Formula & Space group & Case & Functional & Remark & Result & lab value \\
\hline
RuRhAl$_2$ & P4/mmm, #123 & - & PET-OMat-S (machine-learned potential) & - & isotropic shear modulus μ (Hill approximation) 110.7 GPa; E$_{Hill}$ 279.2 GPa; second-order elastic constant C$_{11}$ 343.3 GPa; second-order elastic constant C$_{12}$ 115.5 GPa; second-order elastic constant C$_{13}$ 127.0 GPa; second-order elastic constant C$_{33}$ 326.6 GPa & - \\
ordered Sn$_{1.5}$Ge$_{0.5}$C & C222$_1$, #20 & - & MACE-MPA-0 (machine-learned potential) & - & ΔH$_f$ 0.62 eV atom⁻¹ & - \\
ferroelectric LiTaO3 & R3c & -2.4% biaxial strain in the (0001) plane & PBE & without LO-TO splitting & highest-frequency Γ mode without LO–TO splitting 895 cm-1 & - \\
A-Nd$_2$O$_3$ & - & +0.5% biaxial strain parallel to (0001) & PET-OMat-S (machine-learned potential) & - & average volume per atom 15.7 A^3/atom & unstrained Nd2O3 (P321): volume 15.35 Å³/atom (diffraction) \\
TaSiC2 & R3m & - & PBEsol & without LO-TO splitting & highest-frequency Γ mode without LO–TO splitting 720 cm-1 & - \\
ZrNbN2 & P4/mmm & +0.5% biaxial strain in the (001) plane & PBEsol & - & mean density of states in a window of roughly ±0.2 eV centred on E$_F$ 0.440 states/eV per atom; E(ε) − E(0) 1.119 meV atom⁻¹; average in-plane normal stress (+ tensile, − compressive) 3.312 GPa & - \\
Ba2ScNbO6 & P4/mmm & - & BLYP & - & calculated smallest valence-to-conduction band gap at the same k-point 0.791 eV & - \\
O3-NaCoO2 & R-3m & +1% uniaxial strain along [1-100] & TASK & doubtful: the result may have an error that comes from the set-up or the analysis & effective mass of electrons 1.45 mₑ & - \\